Simulation summary

Compound & Space group & Case & Functional & Volume [Å³/atom] & experimental value \\
\hline
monoclinic AlNbO4 & C2/m & - & r2SCAN & 11.8 & - \\
Cu3N & Pm-3m & under biaxial strain of -1.6% in the (110) plane & r2SCAN & 13.4 & unstrained Cu3N (Pm-3m): volume 13.87 Å³/atom (diffraction) \\
chalcopyrite CuGaSe2 & I-42d & - & PET-OMAD-S (machine-learned potential) & 21.5 & volume 21.76 Å³/atom (293 K, diffraction) \\
Hf4Fe3Pt & Pmmm & spins ferromagnetic & PBEsol & 15.9 & - \\